First-principles data

With r²SCAN, we obtain for PbGe2O6 (P21212) a bulk modulus of 205 GPa. Calculations on hexagonal TaMo2N3 (P-6m2, no. 187) with r²SCAN yield a bulk modulus of 362 GPa. With r²SCAN+U+rVV10, we obtain for orthorhombic CoMoTeO6 (P21212, no. 18) a bulk modulus of 71 GPa. With r²SCAN+rVV10, we obtain for rhombohedral In12P10S3 (R3, no. 146) a bulk modulus of 54 GPa. With r²SCAN+U, we obtain for rhombohedral NiSi(BO3)2 (R-3, no. 148) a bulk modulus of 207 GPa. In experiments on CdO (Fm-3m), the bulk modulus is 150 GPa (powder, high-pressure X-ray diffraction). With r²SCAN, we obtain for rock-salt CdO a bulk modulus of 149 GPa. As measured, In2Se3 (P61) has a bulk modulus of 28.2 GPa (powder, synchrotron X-ray diffraction to 3 GPa). Calculations on gamma-In2Se3 (P61, no. 169) with r²SCAN+rVV10 yield a bulk modulus of 28 GPa. Calculations on Ca(ClO4)2 (P-3) with r²SCAN yield a bulk modulus of 13 GPa. With GGA-PBEsol, we obtain for tetragonal MnNbN (P4/nmm, no. 129) a bulk modulus of 284 GPa. With r²SCAN, we obtain for TiGeO4 (Cmmm) a bulk modulus of 241 GPa. Calculations on orthorhombic CrMn4C3 (Cmcm, no. 63) with r²SCAN yield a bulk modulus of 169 GPa. With GGA-PBEsol, we obtain for orthorhombic CrFeB2 (Pmc21, no. 26) a bulk modulus of 302 GPa. Calculations on monoclinic Tl3GaSb4 (Pm, no. 6) with r²SCAN+rVV10 yield a bulk modulus of 30 GPa. Calculations on Co3Ni6Pd2H5 (P-3m1) with r²SCAN yield a bulk modulus of 201 GPa. With r²SCAN, we obtain for orthorhombic CuSi2N3 (Cmc21, no. 36) a bulk modulus of 141 GPa. With r²SCAN, we obtain for tetragonal Fe4Rh (I4/m, no. 87) a bulk modulus of 192 GPa.